First-principles data

| formula | space group | case | theory | remark | result | experiment |
|---|---|---|---|---|---|---|
| cubic In<sub>2</sub>Co<sub>6</sub>CN | No. 225 | - | PBEsol+DMFT | - | largest persistent d-electron local moment in the paramagnet 0.494 μ_B; maximum short-time (τ = 0) d-shell moment 1.492 μ_B; mass enhancement factor 1.971 | - |
| tetragonal Zr<sub>2</sub>N<sub>2</sub>O | No. 139 | - | LDA | doubtful | conduction-band effective mass 0.32 m_e | - |
| trigonal Sn<sub>3</sub>Ge<sub>4</sub>C | No. 156 | [0001] axis strained uniaxially by +1% | HSE03 | - | total energy per atom referenced to zero strain 1.112 meV per atom; uniaxial stress (tension positive) 1.443 GPa | - |
| monoclinic CdNb<sub>2</sub>Cl<sub>6</sub> | No. 12 | - | r²SCAN+D3(BJ) | - | min. optical phonon freq. at Γ (imag. as negative) 57.01 cm^-1 | - |
| triclinic VNIBr<sub>3</sub> | No. 2 | cell parameters taken from VNICl<sub>3</sub> | r²SCAN+D3(BJ) | without LO-TO splitting | highest Γ-point phonon frequency 1063 cm^-1 | - |
| hexagonal ZnMgO<sub>2</sub> | No. 186 | external pressure of 1.5 GPa | PBEsol+D3 | - | calculated minimum direct band gap 1.637 eV | ZnMgO2 (alloy, P63mc): band gap = 4.5 eV (film) |
| TiMoInC | P-6m2 | - | r²SCAN+SOC | - | formation energy per atom -0.50 eV per atom | - |
| orthorhombic Sn<sub>6</sub>V<sub>5</sub>Ta | No. 71 | - | WC | - | density of states N(E) averaged over approximately E<sub>F</sub> ± 0.4 eV 0.757 states/eV per atom | - |
| Sc2GaN3 | I4/mmm | +2% biaxial strain in the (001) plane | ωB97X | - | calculated VBM–CBM gap 6.30 eV | - |
| full-Heusler Co<sub>2</sub>MnSi | - | +1% isotropic strain within the (001) plane | PET-OMat-S (machine-learned potential) | - | cell volume per atom 11.2 Å3/atom | unstrained Co2MnSi (Fm-3m): volume = 11.09 Å³/atom (diffraction) |
| hexagonal MgSr<sub>5</sub> | No. 187 | - | r2SCAN | - | density of states N(E) averaged over approximately E<sub>F</sub> ± 0.2 eV 1.320 states/eV per atom; intraband plasma frequency ω<sub>p</sub> (isotropic average) 2.396 eV; basal-plane Drude plasma energy ħω_p 2.267 eV; free-carrier plasma energy in the c direction 2.634 eV; orientationally averaged ρλ figure of merit 26.85 10⁻¹⁶ Ω m²; resistivity–mean free path product in the basal plane 29.45 10⁻¹⁶ Ω m² | - |
| cubic Pb<sub>6</sub>SiO<sub>8</sub> | No. 216 | - | LAK | - | median energy of optical excitations 5.812 eV | - |
| trigonal LuLaCN<sub>2</sub>O<sub>2</sub> | No. 156 | - | PBEsol | - | calculated VBM–CBM gap 3.77 eV | - |
| tetragonal CaB<sub>2</sub>C<sub>2</sub> | No. 140 | - | r2SCAN | - | formation energy per atom -0.48 eV per atom | - |
| Mg2HgZn2Te5 | R3m | +4.5% shear strain between [0001] and [11-20] | HSE06 | without LO-TO splitting | highest Γ-point phonon frequency 282 cm^-1 | - |
| CGeSi6 | Amm2 | - | HSE06 | doubtful: it includes the strain energy of another functional's geometry | formation energy per atom 0.25 eV per atom | - |
| rhombohedral Y<sub>2</sub>NiSiO<sub>6</sub> | No. 148 | - | PBEsol+DMFT | - | calculated VBM–CBM gap 5.37 eV | - |
| Cs2PbCl2I2 | I4/mmm | - | TPSS | doubtful: it includes the strain energy of another functional's geometry | formation energy per atom -1.51 eV per atom | - |
| awaruite (FeNi<sub>3</sub>) | - | - | LDA | - | density of states N(E) averaged over approximately E<sub>F</sub> ± 0.2 eV 0.845 states/eV per atom; average band velocity magnitude at E<sub>F</sub> 2.604 10⁵ m/s; spin polarization near the Fermi level -62.34 %; maximum spin magnetic moment on a single atom 2.714 μ_B | ordered moment = 2.99 μB (Cu3Au type, for Fe, ordered state) |
| rhombohedral HgZrS<sub>2</sub> | No. 166 | - | HSE06 | - | calculated VBM–CBM gap 0.55 eV | - |
| CoPtBr6 | R-3 | - | PBEsol | - | min. optical phonon freq. at Γ (imag. as negative) 57.51 cm^-1 | - |
| monoclinic GaIn<sub>3</sub>AsN<sub>2</sub>Sb | No. 8 | - | HSE06 | doubtful: it includes the strain energy of another functional's geometry | formation energy per atom 0.06 eV per atom | - |
| trigonal GaAl<sub>3</sub>AsBi<sub>3</sub> | No. 156 | - | PBEsol | - | bulk modulus B 47 GPa | - |
| monoclinic AlInSe<sub>3</sub> | No. 9 | - | HSE06 | - | average distance between Al and its 4 nearest neighbours 2.408 Å | - |